{"formula": "spinel Cr2CdO4", "sg": "Fd-3m", "xc": "r2SCAN+U and HSE06", "electronic permittivity": 4.48, "ionic permittivity": 5.42, "refractive index": 2.12, "birefringence": 0.000, "reflectance below the gap": 0.128, "electronic polarisability [Å³ per formula unit]": 10.3, "experiment": "electronic permittivity 4.6 (cubic spinel, single crystal, infrared reflectivity fit)"}
{"formula": "ThAsSe", "sg": "P4/nmm", "xc": "r2SCAN", "nearest neighbours (As–As) [Å]": 2.93, "nearest neighbours (Th–As) [Å]": 3.05, "nearest neighbours (Th–Se) [Å]": 3.07}
{"formula": "HfZrTiPd4As4", "sg": "Pm", "xc": "r2SCAN", "remark": "may be too low, without LO-TO splitting", "highest phonon frequency [cm-1]": 282}
{"formula": "OsO3F2", "sg": "P21/c", "case": "at 300 kelvin", "xc": "r2SCAN+rVV10", "frequency below which heat is carried (50%) [cm-1]": 36, "frequency below which heat is carried (90%) [cm-1]": 122}